DFT-PBEsol run on Pb3SeTe2 (P-3m1, #164) finished: a-axis lattice constant = 4.475 Å, lattice parameter c = 10.96 Å, density = 8.352 g/cm³, mean nearest-neighbour distance = 3.141 Å
PBE+D3(BJ) run on TaWSe4 (P-6m2, #187) finished: a-axis lattice constant = 3.363 Å, lattice parameter c = 12.55 Å, density = 9.197 g/cm³, mean nearest-neighbour distance = 2.565 Å, shortest Ta–neighbor distance in the first coordination shell = 2.582 Å, longest Ta bond length in the first coordination shell = 2.582 Å [expt.: W0.50Ta0.50Se2 (alloy, CdCl2 type, R-3m): density = 8.999 g/cm³ (powder, X-ray density)]
DFT-r2SCAN run on orthorhombic LaTaO4 finished: a-axis lattice constant = 3.956 Å, cell parameter along the b axis = 14.73 Å, lattice parameter c = 5.646 Å, density = 7.750 g/cm³, mean nearest-neighbour distance = 2.024 Å [expt.: a = 3.935, b = 14.757, c = 5.633 Å (diffraction, on the paper's own axes)]
DFT-PBE run on V5B4C2 (Cmmm, #65) finished: a-axis lattice constant = 2.884 Å, cell parameter along the b axis = 21.01 Å, lattice parameter c = 3.078 Å
DFT-PBE run on TiO2 (P3221, #154), ε_biax = +1.6% in the (0001) plane finished: a-axis lattice constant = 5.841 Å, lattice parameter c = 6.183 Å, density = 2.178 g/cm³, mean nearest-neighbour distance = 1.824 Å, shortest Ti–neighbor distance in the first coordination shell = 1.824 Å, longest Ti bond length in the first coordination shell = 1.824 Å [expt.: unstrained TiO2 (phase not stated): density = 4.25 g/cm³ (theoretical density)]
PBE+U run on CaTlVO4 (P212121, #19) finished: a-axis lattice constant = 5.842 Å, cell parameter along the b axis = 7.718 Å, lattice parameter c = 10.15 Å
DFT-PBEsol run on PbCd5S2Se4 (Cm, #8) finished: a-axis lattice constant = 18.70 Å, cell parameter along the b axis = 4.273 Å, lattice parameter c = 8.726 Å, density = 5.584 g/cm³, mean nearest-neighbour distance = 2.601 Å, angle β between the conventional lattice vectors a and c = 101.3 degrees
DFT-PBEsol run on Mg2GeSiO6 (R3, #146), ε_biax = -2% in the (0001) plane finished: a-axis lattice constant = 4.765 Å, lattice parameter c = 13.80 Å, density = 4.504 g/cm³, mean nearest-neighbour distance = 1.835 Å, shortest Si–neighbor distance in the first coordination shell = 1.759 Å, longest Si bond length in the first coordination shell = 1.830 Å
DFT-PBEsol run on Nb4CN3 (P-3m1, #164), under uniaxial strain of +1.5% in the [0001] direction finished: a-axis lattice constant = 3.045 Å, lattice parameter c = 10.80 Å, density = 8.150 g/cm³, mean nearest-neighbour distance = 2.186 Å, shortest N–neighbor distance in the first coordination shell = 2.193 Å, longest N bond length in the first coordination shell = 2.296 Å
DFT-PBEsol run on MnFeBr4, sheet finished: a-axis lattice constant = 3.713 Å, cell parameter along the b axis = 6.477 Å, mean nearest-neighbour distance = 2.601 Å, vertical distance between the top and bottom atoms = 3.002 Å
DFT-r2SCAN run on TaGe2 (P6222, #180), under uniaxial strain of +1% in the [0001] direction finished: a-axis lattice constant = 4.963 Å, lattice parameter c = 6.810 Å, density = 11.19 g/cm³, mean nearest-neighbour distance = 2.678 Å, shortest Ge–neighbor distance in the first coordination shell = 2.671 Å, longest Ge bond length in the first coordination shell = 2.891 Å [expt.: unstrained TaGe2 (CrSi2 type, P6222): density = 11.28 g/cm³ (pycnometric); unstrained TaGe2 (hexagonal, P6222): a = 4.95, c = 6.74 Å]
DFT-PBEsol run on InScMn2O6 (P-3m1, #164), ε_biax = -2.4% in the (0001) plane finished: a-axis lattice constant = 3.270 Å, lattice parameter c = 11.78 Å, density = 5.568 g/cm³, mean nearest-neighbour distance = 1.953 Å, shortest O–neighbor distance in the first coordination shell = 1.888 Å, longest O bond length in the first coordination shell = 1.933 Å
DFT-r2SCAN run on WMoC2 (Pmm2, #25), under uniaxial strain of +0.8% in the [010] direction finished: a-axis lattice constant = 2.829 Å, cell parameter along the b axis = 2.939 Å, lattice parameter c = 5.037 Å, density = 12.05 g/cm³, mean nearest-neighbour distance = 2.197 Å, shortest W–neighbor distance in the first coordination shell = 2.189 Å
DFT-PBEsol run on Sn2GePb5 (Pmm2, #25), ε_biax = +2% in the (001) plane finished: a-axis lattice constant = 4.743 Å, cell parameter along the b axis = 9.602 Å, lattice parameter c = 6.535 Å, density = 7.510 g/cm³, mean nearest-neighbour distance = 2.833 Å, shortest Sn–neighbor distance in the first coordination shell = 2.748 Å
DFT-PBEsol run on α-CsCl (Pm-3m), at 1 GPa finished: a-axis lattice constant = 4.007 Å, density = 4.345 g/cm³, mean nearest-neighbour distance = 3.470 Å, shortest Cl–neighbor distance in the first coordination shell = 3.470 Å, longest Cl bond length in the first coordination shell = 3.470 Å, relative volume change = -4.643 % [expt.: CsCl (CsCl structure, Pm-3m) at ambient pressure: density = 3.988 g/cm³ (298 K, X-ray density, X-ray diffraction); CsCl (CsCl type, Pm-3m) at ambient pressure: a = 4.121 Å (298 K, X-ray diffraction)]
DFT-PBEsol run on Mn3AuZn2 (Cmmm) finished: a-axis lattice constant = 3.844 Å, cell parameter along the b axis = 11.59 Å, lattice parameter c = 3.729 Å, density = 9.852 g/cm³, mean nearest-neighbour distance = 2.652 Å